DFT results

| Formula | Space group | System | Method | Result | lab value |
|---|---|---|---|---|---|
| AlSb | F-43m | +3% biaxial strain in the (111) plane | DFT-PBEsol | reciprocal of the direction-averaged inverse hole effective mass 0.159 m_0; energy difference ΔE with respect to the unstrained lattice 17.83 meV per atom; average of the two in-plane principal stresses (tension taken as positive) 3.141 GPa | unstrained AlSb (F-43m): hole mass = 0.4 m_e (mean value) |
| ilmenite MnCoO3 | - | - | SevenNet-0 (machine-learned potential) | arithmetic mean of the Voigt and Reuss shear moduli 47.39 GPa; Young's modulus E in the Hill approximation 127.0 GPa; c11 206.1 GPa; c12 104.1 GPa; c13 89.31 GPa; c33 208.1 GPa | - |
| InGa2P3 | I-4m2, tetragonal | -3.6% axial strain along [100] at fixed cross-section | DFT-PBEsol | lowest zone-center optical phonon frequency (negative if imaginary) 67.33 1/cm | - |
| smithsonite (ZnCO3) | R-3c | +0.5% uniaxial strain along [1-100] | DFT-PBEsol | volume per atom 9.3 Å3/atom | unstrained ZnCO3 (R-3c): volume = 9.39 Å³/atom (diffraction) |
| rock-salt SnTe | Fm-3m, cubic | - | DFT-PBE | density 6.220 g/cm³; nearest-neighbor distance averaged over all atoms 3.204 Å; length of lattice vector a 6.407 Å; average distance from the Sn site to its 6 nearest neighbors 3.204 Å | density = 6.45 g/cm³ (cubic), a = 6.315 Å (B1) |
| CsVRe2O8 | P-3m1, trigonal | - | PBE+U | magnetic moment per atom 0.17 μB/atom | - |
| Ga2HgSn | Cm, monoclinic | using the HgPb2Sn cell parameters | vdW-DF2 | computed energy band gap 0.00 eV | - |
| WNbC | R3m | - | optB88-vdW | volume per atom 13.3 Å3/atom | - |
| In6TeSSe4 | - | sheet, +0.8% uniaxial strain in its plane, at right angles to a shortest lattice vector | PET-MAD-S 1.6+D3(BJ) (machine-learned potential) | energy difference ΔE with respect to the unstrained lattice 0.361 meV per atom; uniaxial stress (tension positive) 0.400 N/m | - |
| In7AlAs6Sb2 | Pm, monoclinic | - | DFT-r2SCAN | volume per atom 29.4 Å3/atom | - |
| MgZnSe2 | Cmmm, orthorhombic | - | DFT-PBEsol | reciprocal of the direction-averaged inverse hole effective mass 0.596 m_0 | - |
| Sn3Si3CGe5 | P3m1 | - | DFT-PBEsol | volume per atom 22.6 Å3/atom | - |